CuAu2VTe4 (P-42m) by r2SCAN+rVV10 => net magnetization 0.00 μB per atom
OSr2Te (P4/nmm) by derived from diffusion Monte Carlo on cohesion (with LDA's fixed nodes) and from the RPA on formation and cohesion (on r2SCAN's orbitals) => amount by which the random phase approximation underestimates the cohesive energy 0.19 eV atom⁻¹
Nd2S3 (Pnma) by HSE06+D3 (remark: 4f moments left out) => net magnetization 0.00 μB per atom
BaGdP2Pd2 (P6_3/mmc) by DFT-r2SCAN => G-modulus 39.2 GPa, E-modulus 103 GPa
Co (cobalt) (Fm-3m), spin polarization neglected by DFT-r2SCAN => V/N 9.9 Å^3/atom; vs lab value: Co (Fm-3m): volume = 11.17 Å³/atom (diffraction)
Ag2CdS4Si (Pc) by DFT-r2SCAN => G-modulus 16 GPa, E-modulus 44 GPa
PtIn2 (Fm-3m), (331) surface by DFT-r2SCAN => vacuum work function 4.31 eV
SnTe5 (P-3m1) by r2SCAN+rVV10 => net magnetization 0.00 μB per atom
GaMg2N4P (Pmn2_1) by r2SCAN+rVV10 => G-modulus 89 GPa, E-modulus 229 GPa
H8Zr5 (I4/m) by DFT-r2SCAN => net magnetization 0.00 μB per atom
GaMgPr (P-62m) by DFT-r2SCAN => G-modulus 41.7 GPa, E-modulus 101 GPa
Cs2TeO4 (cesium tellurate) (Pnma), (0 0 1) surface plane by DFT-r2SCAN => ionisation energy 5.80 eV
CaCu2Sn2 (C2/m) by DFT-r2SCAN => E_f -0.34 eV atom⁻¹
CuMn2O24P6Ti3 (P1), (0 1 0) surface plane by DFT-r2SCAN (remark: may be polar) => surface energy γ 0.67 J/m^2
ceria (CeO2) (Fm-3m) by DFT-r2SCAN => compression modulus 192 GPa; vs lab value: bulk modulus = 220 GPa (powder, high-pressure synchrotron X-ray diffraction)
rock-salt magnesium sulfide (Fm-3m) by DD-r2SCANH => calculated band gap E_g 4.70 eV
AlO5Ti2 (Cmc2_1) by r2SCAN+U => V/N 11.0 Å^3/atom
WN2 (tungsten dinitride) (P6_422) by DFT-HSE06 => calculated band gap E_g 1.61 eV
Al2GeN4Zn (I-42m), (1 0 2) surface plane by DFT-r2SCAN => surface energy γ 2.30 J/m^2
Ca2Li2O10Ta3 (I4/mmm) by DFT-r2SCAN => E_f -3.04 eV atom⁻¹
Au3Pd7 (C2/m), (1 0 0) surface plane by DFT-r2SCAN => vacuum work function 5.03 eV
SrCa2(CO3)3 (P31c) by DFT-HSE06 => calculated band gap E_g 6.54 eV
CuGaOS (P2_1/c) by DFT-r2SCAN => E_f -1.07 eV atom⁻¹
MgB4 (magnesium tetraboride) (Pnma) by DFT-r2SCAN => density 2.53 g/cm3, formation energy with respect to competing phases -5 meV per atom, E_coh per atom 5.45 eV atom⁻¹; vs lab value: density = 2.495 g/cm³ (pycnometry)
Ge3LaRh (I4mm) by DFT-r2SCAN => E_f -0.80 eV atom⁻¹
Fe5CoGa2 (Pbam) by DFT-r2SCAN => compression modulus 163 GPa
MgO6Sr2Te (C2/m) by DFT-r2SCAN => density 5.65 g/cm3, formation energy with respect to competing phases -64 meV per atom, E_coh per atom 5.01 eV atom⁻¹
Ba2CeMnO5 (Imma) by r2SCAN+U => density 5.87 g/cm3, formation energy with respect to competing phases 12 meV per atom
Al2NiTm (Cmcm) by DFT-r2SCAN => compression modulus 104 GPa
triclinic Al11Mn4, (1 1 1) surface plane by DFT-r2SCAN => surface energy γ 1.49 J/m^2
hexagonal Mn5Si3 (P6_3/mcm), (11-22) surface plane by DFT-r2SCAN => surface energy γ 1.74 J/m^2
SiTaTi (Fddd) by DFT-r2SCAN => calculated band gap E_g 0.00 eV